First-principles data

crystal & space group & system & experiment & functional & remark & result \\
\hline
Ruddlesden-Popper TiSr₂O₄ & #139 & Cu_Ti center, 1 out of 5 & undoped TiSr2O4 (I4/mmm): band gap 3.52 eV (powder, 295 K, diffuse reflectance) & r²SCANh & - & computed widest gap near the Fermi level 1.675 eV; computed gap between filled and empty levels 0.726 eV; net spin moment of the cell 1 μB; largest spin moment on one atom 0.359 μB \\
TiBa₂S₃Se & #71 & Te_Se center, 1 out of 5 & - & HISS & - & computed widest gap near the Fermi level 0.680 eV; computed gap between filled and empty levels 0.680 eV \\
Sr₂GeO₄ & #14 & Ru_Ge center, 1 out of 4 & - & hybrid DFT (HSE06) & doubtful & computed widest gap near the Fermi level 2.682 eV \\
Au₂AgCsSe₂ & #12 & neutral V_Au center, periodic cell with 36 atoms & - & hybrid DFT (HSE06) & doubtful: a missing or small moment may come from starting with too little spin, or none & computed widest gap near the Fermi level 2.422 eV \\
β-GaSe & - & Au_Ga center, 1 out of 16 & undoped GaSe (P63/mmc): band gap 2.0 eV & DSH & - & computed widest gap near the Fermi level 0.774 eV \\
PNO & #9 & F_O center, 1 out of 12 & - & HSEsol & doubtful & computed widest gap near the Fermi level 2.718 eV \\
Cd₃S₂Te & #156 & - & - & hybrid DFT (HSE06) & - & computed widest gap near the Fermi level 0.751 eV; computed gap between filled and empty levels 0.751 eV \\
NbLaBa₂O₆ & #12 & Ni_Nb center, 1 out of 4 & - & hybrid DFT (HSE06) & - & computed widest gap near the Fermi level 1.976 eV; computed gap between filled and empty levels 0.516 eV; net spin moment of the cell 1 μB; largest spin moment on one atom 0.348 μB \\
MoKPO₅Cl & #129 & Si_P center, 1 out of 4 & - & r²SCAN+D3(BJ)-ATM & - & computed widest gap near the Fermi level 1.949 eV; computed gap between filled and empty levels 0.027 eV \\
BeCdSSe & P3m1 & neutral S vacancy, 36-atom cell & - & hybrid DFT (HSE06) & - & computed widest gap near the Fermi level 1.959 eV; computed gap between filled and empty levels 1.959 eV \\
Zn₃Cd₂MgTe₆ & #25 & Cl_Te center (site 3 of 6), 1 out of 12 & - & DFT (PBEsol) & - & computed widest gap near the Fermi level 0.890 eV; computed gap between filled and empty levels 0.000 eV \\
FeLiAs₂O₇ & #5 & Si_As center, 1 out of 6 & - & hybrid DFT (HSE06) & - & computed widest gap near the Fermi level 1.529 eV; computed gap between filled and empty levels 1.045 eV; net spin moment of the cell 14 μB; largest spin moment on one atom 4.244 μB \\